DFT-PBEsol run on ordered AlP0.5As0.5 (R3m, no. 160) finished: min. optical phonon freq. at Γ (imag. as negative) = 85.28 cm^-1
DFT-PBEsol run on Sc5C3N (P63mc), at 6 GPa finished: cell volume per atom = 15 Å³/atom
MACE-MPA-0 (machine-learned potential) run on MnFeNi6 (P4/mmm, no. 123), under biaxial strain of +1% in the (001) plane finished: cell volume per atom = 11 Å³/atom
PET-OMAD-S (machine-learned potential) run on Al6P3As2Sb (P3m1, no. 156) finished: elastic tensor component C44 = 29.26 GPa, Hill-averaged Poisson ratio = 0.294, empirical-model Hv = 5.076 GPa, isotropic aggregate VP = 5.972 km s⁻¹, polycrystalline shear wave velocity = 3.224 km s⁻¹, Debye temperature derived from elastic moduli = 379.4 K
MACE-MPA-0 (machine-learned potential) run on La2BiInO6 (P-6m2) finished: cell volume per atom = 17 Å³/atom
DFT-PBE run on LaNi2P2 (I4/mmm, no. 139), uniaxial strain ∥ [110]: +1% finished: average transverse strain = -0.331 %
GFN1-xTB (tight binding) run on WS2 (P63/mmc), +2.4% uniaxial strain along [11-20] finished: electron effective mass m* = 0.57 m₀
Tersoff (force field) run on GeSi5 (C2/m) finished: cell volume per atom = 20 Å³/atom
DFT-r2SCAN run on Li2W2O7 (lithium ditungstate) (P-1, no. 2), under biaxial strain of -2% in the (001) plane finished: cell volume per atom = 12 Å³/atom; vs measured: unstrained Li2W2O7 (P-1): volume 12.26 Å³/atom (diffraction)
DFT-r2SCAN run on K4ZnP2 (C2221, no. 20) finished: theoretical density = 2.146 g/cm^3, nearest-neighbor distance averaged over all atoms = 2.846 Å, length of lattice vector a = 5.701 Å, lattice constant b = 9.757 Å, lattice constant c = 15.79 Å, mean radius of the first coordination shell around the phosphorus site = 2.189 Å
DFT-PBE run on CaIn2Al2 (Imm2, no. 44) finished: cell volume per atom = 25 Å³/atom
PET-MAD-S 1.6 (machine-learned potential) run on NbSn2 (Fddd, no. 70), uniaxial strain ∥ [010]: +0.5% finished: cell volume per atom = 22 Å³/atom; vs measured: unstrained NbSn2 (Fddd): volume 22.19 Å³/atom (diffraction)
HSE06@PBE run on ordered Hf0.5Zr0.5Se2 (P-4m2, no. 115), at a pressure of 1 GPa finished: theoretical Eg^dir = 1.185 eV
DFT-PBEsol run on Pd4Se (P-421c, no. 114), under biaxial strain of +0.5% in the (001) plane finished: theoretical E_gap = 0.0 eV; vs measured: unstrained Pd4Se (P-421c): band gap 0 eV (a metal, no gap)
DFT-PBEsol run on La2MnFeO6 (R-3), +2% uniaxial strain along [0001], other dimensions held (remark: not the ground state) finished: total magnetic moment per atom = 0.1 μB per atom
PBE+U run on RbMnHg3F9 (P-6c2) finished: cell volume per atom = 21 Å³/atom